Task: estimate the PBEsol+D3(BJ) result for zinc blende gallium antimonide(110) surface in #216 (10.8 Å film).
Answer: ionization energy 4.43 eV
Experimentally, the (110) surface of GaSb (F-43m) has an ionisation energy of 4.91 eV ((110) face).

Task: estimate the optB88-vdW result for a neutral P-site vacancy (site 3 of 3) in AsNb3P3Ta in #8 (24-atom cell).
Answer: density of states within about 0.4 eV of the Fermi level 0.441 states/eV per atom

Task: estimate the r2SCAN+D3(BJ) result for LaScBr4Cl2 in Pm.
Answer: calculated band gap 2.67 eV

Q: What does DFT (PBEsol) give for Co2CuNi(100) surface in #139 (5.1 Å film)?
A: The work function is 4.84 eV.